DFT results

Within HSE, CdSO3 in Pnma, no. 62 is found to have a computed direct band gap of 4.81 eV.
Ba2NiF6 in I4/mmm was studied in r²SCAN, where its computed direct band gap equals 3.28 eV.
Within r2SCAN+rVV10, CoCl2 (cobalt chloride) in I-42d, no. 122 is found to have a computed direct band gap of 2.09 eV. When CoCl2 (R-3m) is measured, the optical gap is 3.35 eV (single crystal, charge-transfer absorption edge).
Within HSE, K3AlP2 (potassium aluminum phosphide) in Ibam, no. 72 is found to have a computed direct band gap of 1.60 eV.
Li10Hg2S7 (lithium mercury sulfide) in Fmm2, no. 42 was studied in HSE, where its computed direct band gap equals 3.77 eV.
monoclinic Dy2O3 was studied in HSE (remark: 4f levels left out), where its computed direct band gap equals 5.76 eV. Experimentally, Dy2O3 (Ia-3) has a band gap of 5.0 eV.
Tl4SiS4 in P-421c, no. 114 was studied in GGA-PBE, where its computed direct band gap equals 1.96 eV.
Within HSE, RbKPtC2 (rubidium potassium platinum carbide) in P-3m1, no. 164 is found to have a computed direct band gap of 1.78 eV.